DFT results

Calculations on MgSe2 (space group R-3m) with AM05 (remark: without LO-TO splitting) yield a highest-frequency Γ mode without LO–TO splitting of 276 cm-1.
Calculations on hafnium disulfide (space group R-3m, rhombohedral) (at 1 GPa) with rev-vdW-DF2 (remark: without LO-TO splitting) yield a highest-frequency Γ mode without LO–TO splitting of 331 cm-1. Experiment gives HfS2 (1T, P-3m1) at ambient pressure a highest zone-centre phonon of 337.4 cm⁻¹ (single crystal, 300 K, Raman scattering).